formula	symmetry	case	method	remark	result	experiment
Ga2PAs	Pmn21	+1% biaxial strain in the (001) plane	PBEsol	-	volume 21.6 Å³/atom	-
antimony telluride	Pnma	+3% biaxial strain in the (100) plane, other dimensions held	LDA	doubtful	electron effective mass 0.22 m_e	-
BaPbSn2O6	P4/mmm	+1.6% uniaxial strain along [110]	r2SCAN	-	mean transverse strain -0.389 %	-
MgLu2S4	I-42d	-	PBE+D3	-	calculated smallest direct gap 2.321 eV	-
TiAl3-type NbGa3	-	-	PET-MAD-S 1.6 (machine-learned potential)	-	lowest optical phonon at the zone centre (negative if imaginary) 92.76 cm⁻¹	-
MnCoGe	P63/mmc	+2% biaxial strain in the (0001) plane	r2SCAN	doubtful	energy relative to the unstrained cell 11.23 meV/atom; mean in-plane stress, positive in tension 7.009 GPa	-
Pb5SnO6	-	2D sheet	HSE06@PBE	-	calculated band gap 3.13 eV	-
TiS2	P-3m1	+1.5% biaxial strain in the (0001) plane	LDA	-	lowest optical phonon at the zone centre (negative if imaginary) 168.5 cm⁻¹	-
Tl2SbBi	P4/mmm	+2% uniaxial strain along [001]	optB88-vdW	-	density of states within about 0.2 eV of the Fermi level 0.523 states/eV per atom; mean Fermi velocity 6.415 10⁵ m/s	-
titanium(III) oxide	R-3m	-	LDA	doubtful: it relaxed to a cell whose proportions differ from the given one's by over 8%	volume 21.1 Å³/atom	Ti2O3 (R-3c): volume = 10.53 Å³/atom (diffraction)
AlB2P2As	I-4m2	-	PET-OMAD-S (machine-learned potential)	-	elastic constant C44 87.09 GPa	-
TaNb2VN4	R3m	-	SCAN	-	density of states within about 0.2 eV of the Fermi level 0.587 states/eV per atom	-